Computed values

- greenockite (cadmium sulfide), +2% axial strain in the [11-20] direction: DFT-PBEsol (remark: doubtful) static relative permittivity 9.7; vs measured: unstrained CdS (P63mc): static permittivity 9.02 (single crystal, 300 K, component for shear acoustic mode)
- BaO6PbZr2 (I4mm, #107): DFT-PBEsol lowest zone-centre optic mode frequency (negative when imaginary) -60.32 1/cm, average electronic part of the relative permittivity 5.534, zero-frequency electronic refractive index (directional average) 2.353, double refraction (n_e − n_o) -0.028
- YPt2SnP (P4/nmm): DFT-r2SCAN density of states within about 0.2 eV of the Fermi energy 0.387 states/eV per atom
- B3 magnesium telluride: SevenNet-0 (machine-learned potential) v_L (polycrystal) 3.742 km/s, shear sound speed (polycrystalline) 1.807 km/s, Debye temperature derived from elastic moduli 185.7 K
- SmSbTe (P4/nmm), +0.75% shear strain between [110] and [001]: DFT-r2SCAN density of states within about 0.2 eV of the Fermi energy 0.987 states/eV per atom, degree of spin polarisation around E_F 56.28 %, maximum local spin moment 5.154 Bohr magnetons
- 2H-Si0.5Ge0.5: DFT-HSE06 calculated minimum vertical band gap 1.020 eV
- ordered K0.5Na0.5I (R-3m, #166), under biaxial strain of +3% in the (0001) plane: DFT-r2SCAN calculated band gap 4.28 eV
- SrSnO3 (Pm-3m), on the lattice of SrRuO3: DFT-PBEsol nearest-neighbor distance averaged over all atoms 2.118 Å, average nearest-neighbor distance at the 6-coordinate Sn site 1.956 Å
- FePtNi2 (P4mm): EAM (force field) (remark: without LO-TO splitting) highest Γ-point phonon frequency 296 1/cm
- Ta2O5 (tantalum pentoxide) (I4/mmm, #139), under an applied pressure of 10 GPa: DFT-PBEsol volume per atom 17.7 A^3/atom; vs measured: Ta2O5 (Pmmm) at ambient pressure: volume 12.73 Å³/atom (diffraction)
- O6Y2ZnZr (P2_1/c, #14): MACE-MPA-0+D3(BJ) (machine-learned potential) G_VRH 74.11 GPa, Hill-averaged Young's modulus 193.2 GPa
- AgAl2Ni (R3m, #160), under biaxial strain of -1.5% in the (0001) plane: PW91 (remark: doubtful) E_strain 4.246 meV/atom